Calculated properties

compound & symmetry & system & experimental value & theory & remark & theoretical bandgap energy [eV] \\
\hline
BiScSeTe2 & R-3m, #166 & - & - & DD-RSH-CAM+SOC & - & 0.15 \\
Cu2In3 & P-3m1 & - & - & DFT-HSE06 & - & 0.00 \\
SrZrO3 & Pnma, #62 & strained +6.75% in shear between [010] and [100] & - & HISS & - & 5.93 \\
In2Al2N3As & Pmm2, #25 & - & - & r2SCAN+rVV10+SOC & - & 0.00 \\
SrCaP & P2/m, #10 & - & - & HSE06+D3(BJ) & - & 0.00 \\
In3Al2As3Bi2 & R3m, #160 & keeping the In3Al2As3Sb2 lattice & - & rev-vdW-DF2 & - & 0.00 \\
ordered SrMg1.5Cd0.5InSn & C2, #5 & - & - & DFT-r2SCAN & - & 0.00 \\
Au6Ag & P4/mmm, #123 & - & - & HISS+SOC & - & 0.00 \\
ReMn2Ga & Fm-3m, #225 & - & - & DFT-r2SCAN & - & 0.00 \\
W2CrSe4Te2 & P3m1, #156 & - & - & DFT-HSE06 & not the ground state; doubtful & 1.19 \\
ordered Cd0.25Hg0.75Te & I-42m, #121 & strained +2.25% in shear between [001] and [110] & - & PBEsol+D3(BJ) & - & 0.00 \\
ordered Ba0.5Ca0.5F & R-3m, #166 & -0.8% [11-20] uniaxial strain & - & DFT-HSE06 & - & 0.00 \\
La3Ag & P4/mmm, #123 & - & - & DFT-HSE06 & - & 0.00 \\
HfTi5C3N3 & P4mm, #99 & - & - & DFT-HSE06 & - & 0.00 \\
ordered Zr0.75Ti0.25S2 & R-3m, #166 & external pressure of 2 GPa & - & TASK & - & 0.85 \\
GaAl5SbAs5 & P3m1 & -3% biaxial strain in the (0001) plane & - & GW (G₀W₀@HSE06) & - & 1.08 \\
Sc4NSe3 & Cmmm, #65 & - & - & DFT-HSE06 & - & 0.00 \\
NaAlAsH & P6_3mc, #186 & -1% [11-20] uniaxial strain & - & DFT-HSE06 & - & 2.73 \\
Nb4Au & Fmmm, #69 & - & - & DFT-HSE06 & - & 0.00 \\
Ag4SiGeO6 & Cm & - & - & BLYP & - & 0.00 \\
TaZr2TiN4 & Pmm2, #25 & - & - & GAM & - & 0.00 \\
Mn4Pd4Ge & I4/mmm, #139 & - & - & DFT-HSE06 & not the ground state & 0.00 \\
CaMg2H6 & P4/mmm, #123 & keeping the SrMg2H6 lattice & - & DFT-HSE06 & - & 3.50 \\
zinc-blende GaSb & - & - & band gap 0.7 eV (cubic, 300 K) & DFT-HSE06 & - & 0.78 \\
HfMoS3Te & P3m1, #156 & external pressure of 4 GPa & - & r2SCAN+D3(BJ) & - & 0.00 \\
RbMoTeO6 & P312, #149 & ε = +1% along [0001], all other strain components zero & - & DFT-HSE06 & - & 0.00 \\
Mg2GaSbN4 & Pmn21 & - & - & DFT-r2SCAN & - & 1.86 \\
Zn2Hg2SeTe3 & P3m1 & -1.6% biaxial strain in the (10-10) plane & - & DFT-HSE06 & - & 0.37 \\
NbFeSb half-Heusler & - & (001) plane strained biaxially by -3% & unstrained NbFeSb (F-43m): band gap 0.41 eV (room-temperature FTIR reflectance) & DFT-PBEsol & - & 0.42 \\
MgBeGe2P4 & I-4, #82 & (001) plane strained biaxially by -1.2% & - & r2SCANh & - & 1.95 \\
SrPb4Se4S & Immm, #71 & - & - & GW (G₀W₀@HSE06) & - & 1.46 \\
BaGeP2 & I-42d, #122 & - & - & evGW0@r2SCAN & - & 1.29 \\